{"formula": "VCr3W2", "sg": "Amm2, no. 38", "xc": "GGA-PBEsol", "bulk elastic modulus [GPa]": 279}
{"formula": "Na3AuSe2", "sg": "R-3c, no. 167", "case": "on the lattice of Na3AuS2", "xc": "BLYP", "calculated band gap Eg [eV]": 2.2}
{"formula": "CuInW2O8", "sg": "C2/c", "xc": "optB88-vdW", "remark": "doubtful: it includes the strain energy of another functional's geometry", "E_f [eV atom⁻¹]": -2.0}
{"formula": "BaRuAsO6", "sg": "P312, no. 149", "xc": "r2SCAN+rVV10", "remark": "not the ground state", "V/N [Å^3/atom]": 14}
{"formula": "corundum-type gallium oxide", "xc": "HSEsol", "calculated direct band gap [eV]": 4.802, "expt.": "smallest direct gap = 5.3 eV (α (corundum))"}
{"formula": "K2Li3I5", "sg": "C2/m, no. 12", "case": "+3.6% shear strain between [001] and [010]", "xc": "GGA-PBEsol", "E(ε) − E(0) [meV atom⁻¹]": 0.995, "shear stress [GPa]": 0.265}
{"formula": "InAlP2", "sg": "Pmm2, no. 25", "xc": "HSE", "calculated band gap Eg [eV]": 2.2, "expt.": "In0.5Al0.5P (zincblende random alloy, F-43m): smallest direct gap = 2.6 eV (film, low-temperature optical absorption)"}
{"formula": "Al2PSb", "sg": "R3m, no. 160", "case": "+2.4% biaxial strain in the (0001) plane", "xc": "r²SCAN", "V/N [Å^3/atom]": 26}
{"formula": "wurtzite GaN", "sg": "P63mc", "case": "+1% biaxial strain in the (10-10) plane", "xc": "HSE", "V/N [Å^3/atom]": 12, "expt.": "unstrained GaN (P63mc): volume = 11.52 Å³/atom (diffraction)"}
{"formula": "Ca4ZnO5", "sg": "I4, no. 79", "xc": "HSE06+BSE", "refractive index at 589 nm including excitonic effects": 2.048}
{"formula": "Cu2In2Sb", "sg": "P-3m1, no. 164", "xc": "MACE-MPA-0 (machine-learned potential)", "V/N [Å^3/atom]": 22}
{"formula": "B2 PdAl", "sg": "Pm-3m", "xc": "RPA@r2SCAN", "E_f [eV atom⁻¹]": -0.9, "expt.": "PdAl (phase not stated): formation enthalpy = -180 kJ/mol"}
{"formula": "MgZnO2", "sg": "P-4m2, no. 115", "xc": "TASK", "calculated direct band gap [eV]": 3.275, "expt.": "MgZnO2 (alloy, P63mc): band gap = 4.5 eV (film)"}
{"formula": "In3Al2P2As3", "sg": "R3m, no. 160", "case": "-0.5% biaxial strain in the (0001) plane", "xc": "r²SCAN", "lowest Γ-point phonon frequency excluding acoustic modes (imaginary reported as negative) [1/cm]": 36.92}
{"formula": "GaAl2N3", "sg": "I-4m2", "case": "-3% biaxial strain in the (001) plane", "xc": "GGA-PBEsol", "lowest Γ-point phonon frequency excluding acoustic modes (imaginary reported as negative) [1/cm]": 201.9, "orientation-averaged phonon thermal conductivity at 300 K [W/(m·K)]": 141.7, "phonon thermal conductivity perpendicular to the c-axis at 300 K [W/(m·K)]": 167.8, "mean κ_lat of the monoisotopic crystal at T = 300 K [W/(m·K)]": 149.4}
{"formula": "Ca2AuBi", "sg": "Fm-3m, no. 225", "xc": "HSE", "lowest Γ-point phonon frequency excluding acoustic modes (imaginary reported as negative) [1/cm]": 37.63}